We ran r2SCAN+D3(BJ) on SnZnSe₂ [R3m, rhombohedral] (under an applied pressure of 2 GPa) and found that its lattice constant a is 3.916 Å, its lattice constant c is 23.06 Å, its density is 5.563 g/cm³, its mean distance to the nearest neighbour is 2.526 Å, its shortest distance from Zn to its first shell of neighbours is 2.363 Å and its longest distance from Zn to its first shell of neighbours is 2.363 Å.
When W₂MoS₅Te [Cm, monoclinic] is calculated with r2SCAN+D3(BJ), the lattice constant a is 15.96 Å, the lattice constant b is 3.233 Å, the lattice constant c is 7.518 Å, the density is 7.096 g/cm³, the mean distance to the nearest neighbour is 2.433 Å and the β of the conventional cell is 114.9 °.
We ran r2SCAN on Sn₂Cd₂SSe₃ [R3m, rhombohedral] and found that its lattice constant a is 4.107 Å, its lattice constant c is 40.08 Å, its density is 6.223 g/cm³ and its mean distance to the nearest neighbour is 2.871 Å.
When Cd3HgTl4Cl4 [I-42m] (+2.4% biaxial strain in the (001) plane) is calculated with r2SCAN, the lattice constant a is 6.314 Å, the lattice constant c is 18.38 Å, the density is 6.786 g/cm³, the mean distance to the nearest neighbour is 3.049 Å, the shortest distance from Hg to its first shell of neighbours is 3.157 Å and the longest distance from Hg to its first shell of neighbours is 3.157 Å.
We ran r2SCAN on Cd₂Hg₂SeS₂Te [Pm, monoclinic] and found that its lattice constant a is 7.080 Å, its lattice constant b is 4.343 Å, its lattice constant c is 7.491 Å, its density is 6.464 g/cm³, its mean distance to the nearest neighbour is 2.610 Å and its β of the conventional cell is 90.08 °.
We ran r2SCAN on CaAu₂AgZn₂ [P3̄m1, trigonal] and found that its lattice constant a is 4.464 Å, its lattice constant c is 6.650 Å, its density is 9.732 g/cm³, its mean distance to the nearest neighbour is 2.731 Å, its shortest distance from Ag to its first shell of neighbours is 2.866 Å and its longest distance from Ag to its first shell of neighbours is 3.325 Å.
We ran HSE06 on In₃AlPAs₃ [R3m, rhombohedral] (uniaxial [11̄00] strain of +1.5%) and found that its lattice constant a is 4.248 Å, its lattice constant c is 41.14 Å, its density is 4.909 g/cm³, its mean distance to the nearest neighbour is 2.543 Å, its shortest distance from In to its first shell of neighbours is 2.553 Å and its longest distance from In to its first shell of neighbours is 2.652 Å.
We ran PBEsol on NaLi3Cl2I2 [C2] and found that its lattice constant a is 13.01 Å, its lattice constant b is 5.993 Å, its lattice constant c is 6.219 Å, its density is 2.778 g/cm³, its mean distance to the nearest neighbour is 2.493 Å and its β of the conventional cell is 114.6 °.
We ran r2SCAN on In₂Al₂N₃As [Cmm2, orthorhombic] (under an applied pressure of 1.5 GPa) and found that its lattice constant a is 6.810 Å, its lattice constant b is 7.156 Å, its lattice constant c is 5.000 Å, its density is 5.458 g/cm³, its mean distance to the nearest neighbour is 2.050 Å and its shortest distance from N to its first shell of neighbours is 1.910 Å.
When K₂CaCdSb₂ [P4̄m2, tetragonal] is calculated with r2SCAN, the lattice constant a is 4.990 Å, the lattice constant c is 8.395 Å, the density is 3.768 g/cm³ and the mean distance to the nearest neighbour is 3.258 Å.
When CaZnSbH [P3m1, trigonal] is calculated with r2SCAN, the lattice constant a is 4.333 Å, the lattice constant c is 4.829 Å, the density is 4.827 g/cm³, the mean distance to the nearest neighbour is 2.118 Å and the mean distance from Sb to its 3 nearest neighbours is 2.617 Å.
When TaMo2 [P4/mmm] is calculated with r2SCAN, the lattice constant a is 3.193 Å, the lattice constant c is 9.595 Å, the density is 12.66 g/cm³ and the mean distance to the nearest neighbour is 2.754 Å.
When Cs₂Sr₂PBi [P4mm, tetragonal] is calculated with r2SCAN, the lattice constant a is 5.562 Å, the lattice constant c is 8.655 Å, the density is 4.224 g/cm³, the mean distance to the nearest neighbour is 3.368 Å and the mean distance from P to its 4 nearest neighbours is 3.096 Å.
We ran r2SCAN+D3(BJ) on Pt₂S₂SeTe [Pm, monoclinic] and found that its lattice constant a is 5.046 Å, its lattice constant b is 3.727 Å, its lattice constant c is 6.463 Å, its density is 9.028 g/cm³, its mean distance to the nearest neighbour is 2.481 Å and its β of the conventional cell is 90.02 °.
We ran r2SCAN on Ca₂MgY [P4mm, tetragonal] and found that its lattice constant a is 3.814 Å, its lattice constant c is 9.611 Å, its density is 2.297 g/cm³ and its mean distance to the nearest neighbour is 3.450 Å.
When Pb3SeTe2 [P-3m1] is calculated with r2SCAN, the lattice constant a is 4.537 Å, the lattice constant c is 11.11 Å, the density is 8.011 g/cm³ and the mean distance to the nearest neighbour is 3.186 Å.
When Pb₄CdSTe₄ [R3̄m, rhombohedral] (under an applied pressure of 6 GPa) is calculated with r2SCAN, the lattice constant a is 4.335 Å, the lattice constant c is 52.73 Å, the density is 8.611 g/cm³, the mean distance to the nearest neighbour is 3.020 Å, the shortest distance from S to its first shell of neighbours is 2.925 Å and the longest distance from S to its first shell of neighbours is 2.925 Å.
When Cs₂LiTlCl₆ [Fm3̄m, cubic] is calculated with HSE06, the lattice constant a is 10.49 Å, the density is 3.968 g/cm³ and the mean distance to the nearest neighbour is 2.826 Å.
When BaSr₂Te₃ [P3̄m1, trigonal] is calculated with r2SCAN, the lattice constant a is 4.824 Å, the lattice constant c is 11.83 Å, the density is 4.841 g/cm³ and the mean distance to the nearest neighbour is 3.393 Å.
When Co₃NiCu₈ [P3̄m1, trigonal] is calculated with r2SCAN, the lattice constant a is 4.980 Å, the lattice constant c is 6.280 Å, the density is 9.156 g/cm³ and the mean distance to the nearest neighbour is 2.488 Å.
We ran r2SCAN on ilmenite-type ZnSnO₃ [R3̄, rhombohedral] and found that its lattice constant a is 5.299 Å, its lattice constant c is 14.06 Å, its density is 6.762 g/cm³, its mean distance to the nearest neighbour is 2.030 Å, its shortest distance from Sn to its first shell of neighbours is 2.039 Å and its longest distance from Sn to its first shell of neighbours is 2.117 Å. When it is measured, a = 5.284, c = 14.091 Å (powder, X-ray diffraction).
We ran r2SCAN on YCuSnSe₂S [Cc, monoclinic] and found that its lattice constant a is 4.099 Å, its lattice constant b is 13.19 Å, its lattice constant c is 10.63 Å, its density is 5.330 g/cm³, its mean distance to the nearest neighbour is 2.486 Å and its β of the conventional cell is 90.05 °.
We ran r2SCAN on Y₂Co₂CSi₂ [C2/m, monoclinic] (under an applied pressure of 1.5 GPa) and found that its lattice constant a is 10.49 Å, its lattice constant b is 3.855 Å, its lattice constant c is 6.761 Å, its density is 5.747 g/cm³, its mean distance to the nearest neighbour is 2.137 Å and its mean distance from the Co site to its first shell of neighbours is 1.759 Å.
When InSnF₅ [Immm, orthorhombic] (biaxial ε∥ = +1.5%, (001) plane) is calculated with r2SCAN, the lattice constant a is 4.183 Å, the lattice constant c is 9.056 Å, the density is 3.700 g/cm³, the mean distance to the nearest neighbour is 2.058 Å, the shortest distance from F to its first shell of neighbours is 1.938 Å and the longest distance from F to its first shell of neighbours is 2.091 Å.